DFT results

1. orthorhombic Ru3Ir4Co [Amm2, no. 38]: SevenNet-l3i5 (machine-learned potential) lowest ω_opt(Γ) (< 0 if imaginary) 70.58 1/cm
2. orthorhombic Sn4SSeTe2 [Cmmm, no. 65]: PET-OMAD-S (machine-learned potential) lowest ω_opt(Γ) (< 0 if imaginary) -81.82 1/cm
3. trigonal CsHgSbCl6 [P312, no. 149]: evGW@r²SCAN calculated direct gap Eg,dir 5.274 eV
4. rhombohedral Sc4Ag4Te7Se [R3m, no. 160], on the lattice of Sc4In4Te7Se: PBEsol calculated VBM–CBM gap 0.26 eV
5. orthorhombic NiPt [Amm2, no. 38]: r²SCAN distance from platinum to the furthest atom in its first coordination sphere 2.809 Å
6. rhombohedral Sc4PtPd2Zn [R-3m, no. 166]: r²SCAN+rVV10 cell volume per atom 17.8 Å^3/atom
7. triclinic Ta10Nb3 [P-1, no. 2], at 12 GPa: BEEF-vdW D(E) averaged from about 0.4 eV below to about 0.4 eV above EF 1.276 states/eV per atom
8. tetragonal CsGeN [P4/nmm, no. 129]: PBEsol compression modulus 9 GPa
9. cubic SrSnO3 [Pm-3m, no. 221], +1.5% biaxial strain in the (111) plane: r²SCAN cell volume per atom 13.7 Å^3/atom; vs experiment: unstrained SrSnO3 (Pnma): volume 13.13 Å³/atom (diffraction)
10. C15b MgLaNi4, +3% biaxial strain in the (001) plane: PBEsol cell volume per atom 14.8 Å^3/atom
11. hexagonal BaSn [P6_3/mmc, no. 194]: PBEsol enthalpy of formation -0.51 eV atom⁻¹
12. orthorhombic In4AlAs2Sb3 [Imm2, no. 44]: r²SCAN cell volume per atom 31.2 Å^3/atom